According to GFN1-xTB (tight binding), trigonal ordered Si0.5Ge0.5 [P3m1, No. 156] (at 1 GPa) has a mean atomic volume of 23 Å³ per atom. According to rev-vdW-DF2, hexagonal MoAsBr [P-6m2, No. 187] has a mean atomic volume of 20 Å³ per atom. According to GGA-PBEsol, monoclinic TiSiO4 [C2, No. 5] has a mean atomic volume of 18 Å³ per atom. At the CHGNet 0.3.0 (machine-learned potential) level, monoclinic NiPdGeSi [P2_1/m, No. 11] (remark: doubtful: it relaxed to a cell whose proportions differ from the given one's by over 8%) shows a mean atomic volume of 15 Å³ per atom. According to GGA-PBEsol, B2 CoFe [Pm-3m] has a mean atomic volume of 11 Å³ per atom. As measured, CoFe (Pm-3m) has a volume of 11.66 Å³/atom (diffraction). According to MACE-MPA-0 (machine-learned potential), trigonal AlTaN2 [P-3m1, No. 164] has a mean atomic volume of 10 Å³ per atom. At the GGA-PBEsol level, tetragonal GaLiO2 [P4_12_12, No. 92] shows a mean atomic volume of 11 Å³ per atom. In the lab, GaLiO2 (Pna21) shows a volume of 10.75 Å³/atom (diffraction). At the LDA level, TlSe-type In0.5Ga0.5Se (+0.75% biaxial strain parallel to (110)) shows a mean atomic volume of 24 Å³ per atom. According to CHGNet 0.3.0 (machine-learned potential), beta-NiMn has a mean atomic volume of 12 Å³ per atom. When it is measured, the volume is 13.23 Å³/atom (diffraction). According to GGA-PBE, hexagonal NiCr3MoZr9 [P6_3/mmc, No. 194] has a mean atomic volume of 19 Å³ per atom. According to PET-OMAD-S (machine-learned potential), trigonal ordered Sn0.5Si4.5C [P3, No. 143] (+2% biaxial strain parallel to (0001)) has a mean atomic volume of 18 Å³ per atom. According to GGA-PBE, monoclinic AlGa5P6 [Cm, No. 8] (ε_[010] = -2%, uniaxial) has a mean atomic volume of 21 Å³ per atom. At the PBE+D3(BJ) level, trigonal VTiS4 [P-3m1, No. 164] shows a mean atomic volume of 17 Å³ per atom. According to PET-OMAD-S (machine-learned potential), ZrCuPb [P63/mmc] (+1.2% biaxial strain in the (0001) plane) has a mean atomic volume of 19 Å³ per atom. According to GGA-PBE, trigonal AlGaInAs3 [P3m1, No. 156] (ε_[11-20] = +1.5%, uniaxial) has a mean atomic volume of 26 Å³ per atom. According to PBE+U, hexagonal Bi3CuEu2Tb3 [P6_3/mcm, No. 193] has a mean atomic volume of 30 Å³ per atom.